Calculations on Ga2GeTe (space group I-42d) with AMSET without the carriers' screening of phonons (r²SCAN's bands fitted to HSE06's, with spin-orbit coupling) yield a S (AMSET, n$_{e}$ = 10¹⁹ cm⁻³, T = 600 K) of -199 μV K⁻¹, a Fröhlich scattering rate for electrons in the pristine material at 600 K of 13.6 per ps, a ratio of POP to total scattering rate for electrons in the pristine crystal at T = 600 K of 81 % and an electron conductivity σ$_{n}$ at 600 K (10¹⁹ electrons/cm³, AMSET) of 722 S/cm. With r²SCAN+DMFT at 600 K with a fixed double counting, paramagnetic, with an assumed rate for phonons, we obtain for Y2Co3Ge5 (space group Ibam) (remark: with mostly assumed scattering) a ρ$_{DMFT}$(600 K) of 86 μΩ cm and a paramagnetic DMFT Seebeck coefficient at 600 K of -17 μV K⁻¹. Calculations on zincblende CaO with HSE06 yield a calculated smallest valence-to-conduction band separation at the same k-point of 5.35 eV, a volumetric mass density of 2.63 g/cm^3 and an energy above the convex hull of competing phases of 213 meV per atom. As measured, CaO (lime, cubic, Fm-3m) has a density of 3.32 g/cm³. As measured, CaO (phase not stated) has a smallest direct gap of 6.93 eV (85 K, from exciton states). With r²SCAN, we obtain for monoclinic CuPdDy$_{2}$ (space group P2$_{1}$/m, No. 11) a volumetric mass density of 9.52 g/cm^3, an energy above the convex hull of competing phases of -4 meV per atom and a DOS at the Fermi level of 0.52 per eV per atom. Calculations on Al$_{5}$La$_{3}$O$_{12}$ garnet with r²SCAN yield a lattice thermal conductivity along the most conductive direction at 300 K (BTE, r2SCAN) of 7.97 W/m·K. With HSE06 with spin-orbit coupling, we obtain for chalcopyrite GaAgTe$_{2}$ a calculated band gap E$_{g}$ of 0.95 eV. When it is measured, the band gap is 1.36 eV. With Boltzmann equation in the hybrid HSE06, we obtain for cubic Ag$_{2}$Pd$_{6}$S (space group Fm$\bar{3}$m, No. 225) (temperature: 300) (remark: without scattering by electrons; metallic, and in good metals electrons carry most of the heat; the lattice part leaves out scattering by electrons, so may be too high) an average lattice thermal conductivity at 300 K from the Boltzmann transport equation (HSE06) of 2.05 W/m·K, a lattice contribution to the thermal conductivity at 300 K, minimized over direction (Boltzmann equation, HSE06 hybrid functional) of 2.05 W/m·K and a max-to-min anisotropy ratio of the phonon thermal conductivity at 300 K from HSE06 BTE calculations of 1.00. With HSE06, we obtain for AgFeCl5 (space group C2/c) (remark: without spin-orbit coupling) a minimum direct CB1–CB2 splitting near the CBM (HSE06, up to 5 eV) of 0.24 eV.